{"compound": "tetrataenite (FeNi)", "method": "PW91", "mean atomic volume [Å3/atom]": 11.3, "lab value": "volume 11.49 Å³/atom (diffraction)"}
{"compound": "MoSSe", "space_group": "#164", "method": "PBE+D3(BJ)", "mean atomic volume [Å3/atom]": 18.5}
{"compound": "ThGa", "space_group": "Pnma", "method": "PET-MAD-S 1.6 (machine-learned potential)", "mean atomic volume [Å3/atom]": 24.8, "lab value": "volume 25.58 Å³/atom (diffraction)"}
{"compound": "Sr₂NbTiO₆", "space_group": "#123", "system": "+1.5% equibiaxial strain in (100)", "method": "LDA", "mean atomic volume [Å3/atom]": 12.4}